First-principles data

compound & space group & case & theory & remark & result & measured \\
\hline
MgO$_{4}$ & P2/m & - & LDA & - & volume 10.7 Å³/atom & - \\
TiCo$_{2}$Ge & I4/mmm & - & r2SCAN & - & theoretical band gap 0.00 eV & - \\
AgPt$_{3}$Cu$_{2}$Al$_{2}$ & Fmmm & - & r2SCAN & - & mean distance from Ag to its 12 nearest neighbours 2.712 Å & - \\
CdVAlO$_{4}$ & Imma & - & CHGNet 0.3.0 (machine-learned potential) & - & volume 11.6 Å³/atom & - \\
In$_{3}$GaBNP$_{4}$ & Cm & - & HISS & - & theoretical band gap 1.03 eV & - \\
Rh$_{2}$CuSn & Fm$\bar{3}$m & in the unit cell of Rh$_{2}$CuGe & HSE06 & - & lowest optical phonon at the zone centre (negative if imaginary) 230.6 cm⁻¹ & - \\
Ba$_{3}$MgCd$_{2}$O$_{6}$ & C2 & - & PBEsol & - & shear modulus (Hill average) 24.63 GPa; Young's modulus (Hill average) 66.53 GPa; highest zone-centre vibration of the computed cell 585.4 cm⁻¹; energy of mixing from BaMgO2 and BaCdO2 in the P3121 structure 1.430 meV/atom; Poisson's ratio (Hill average) 0.351; longitudinal speed of sound in a polycrystal 4.318 km/s & - \\
HgPb$_{3}$S$_{2}$Se$_{2}$ & Pmm2 & - & BEEF-vdW & - & volume 29.0 Å³/atom & - \\
InAsS$_{4}$ & I$\bar{4}$ & - & PET-OMat-S (machine-learned potential) & - & lowest optical phonon at the zone centre (negative if imaginary) 56.33 cm⁻¹ & - \\
Si$_{3}$C & P3m1 & - & CHGNet 0.3.0 (machine-learned potential) & - & volume 14.1 Å³/atom & - \\
ilmenite sodium niobium oxide & - & - & r2SCAN & - & formation energy -2.74 eV/atom & NaNbO3 (orthorhombic perovskite, Pbcm): formation enthalpy -1299 kJ/mol (powder, 298 K, oxide melt solution calorimetry with thermochemical cycle) \\
Hf$_{2}$PdIr & Fm$\bar{3}$m & - & LDA & - & density of states within about 0.2 eV of the Fermi level 0.792 states/eV per atom & - \\
Ba$_{2}$CaSiO & C2/m & - & PET-OMAD-S (machine-learned potential) & - & transverse speed of sound in a polycrystal 2.469 km/s; elastic Debye temperature 272.6 K & - \\
Rb2NaInI2Cl2 & P2/m & - & r²SCAN+SOC & - & electron effective mass 0.67 m_e & - \\
Ca2SF2 & P-3m1 & +4.5% shear strain between [0001] and [1-100] & r²SCAN+D4 & without LO-TO splitting & highest zone-center phonon 338 cm-1 & - \\
Rb$_{2}$AuCl & R$\bar{3}$m & - & SG4 & - & volume 39.0 Å³/atom & - \\
VSi$_{2}$ (vanadium disilicide) & Fddd & - & HISS & - & theoretical band gap 0.00 eV & VSi2 (P6222): band gap 0 eV (a metal, no gap) \\
K$_{3}$BiF$_{6}$ & R3 & - & SevenNet-l3i5 (machine-learned potential) & - & formation energy -2.74 eV/atom & - \\
Cd2HgSTe2 & I-4m2 & - & Stillinger-Weber (force field) & - & bulk modulus 47 GPa & - \\
RuSi & P21/c & - & PET-OMAD-S (machine-learned potential) & - & volume 12.7 Å³/atom & - \\
Ca$_{3}$AgSn$_{2}$ & P4/mmm & - & SevenNet-l3i5 (machine-learned potential) & - & elastic constant C44 15.08 GPa; Poisson's ratio (Hill average) 0.369; longitudinal speed of sound in a polycrystal 3.304 km/s; transverse speed of sound in a polycrystal 1.503 km/s; elastic Debye temperature 166.7 K & - \\
BaY$_{2}$Se$_{3}$ & P$\bar{3}$m1 & in the unit cell of BaLa$_{2}$Se$_{3}$ & PBEsol+SOC & - & density of states within about 0.2 eV of the Fermi level 0.483 states/eV per atom & - \\
wurtzite CdO & P63mc & - & r2SCAN & - & highest zone-centre vibration of the computed cell 461.2 cm⁻¹ & - \\
Li$_{2}$HgSe & Fm$\bar{3}$m & - & mBEEF & - & theoretical smallest direct gap 0.175 eV & - \\
Zn2HgAsI3 & Pm & - & r2SCAN & doubtful & mean electronic relative permittivity 5.879; long-wavelength refractive index (mean over directions) 2.425 & - \\
Cu$_{3}$AuF$_{8}$ & C2/m & - & r²SCAN+D3(BJ) & not the ground state; doubtful & electron effective mass 2.68 m_e & - \\
RbClF & I4/mmm & - & PBEsol & - & bulk modulus 22 GPa & - \\
TaNb$_{5}$Co$_{2}$ & I4/mmm & - & PBEsol & - & lowest optical phonon at the zone centre (negative if imaginary) 43.28 cm⁻¹ & - \\
Fe$_{3}$Ga & Immm & - & PBEsol+SOC & - & density of states within about 0.2 eV of the Fermi level 0.691 states/eV per atom; largest spin moment on one atom 2.350 μB; largest orbital moment on one atom, in size 0.072 μB & Fe3Ga (Fm-3m): ordered moment 2.18 μB (for Fe, 298 K, site D) \\
Y$_{3}$AsTe$_{2}$ & P$\bar{3}$m1 & - & r2SCAN & - & lattice constant a 4.247 Å; lattice constant c 10.66 Å; density 5.953 g/cm³; mean distance to the nearest neighbour 2.974 Å; shortest distance from As to its first shell of neighbours 2.876 Å; longest distance from As to its first shell of neighbours 2.876 Å & - \\
Ti3Mo3PdAl & R3 & - & EAM (force field) & - & bulk modulus 162 GPa & - \\
Sc$_{3}$In$_{3}$Ga$_{2}$N$_{8}$ & P2/m & - & r2SCAN & - & volume 11.4 Å³/atom & - \\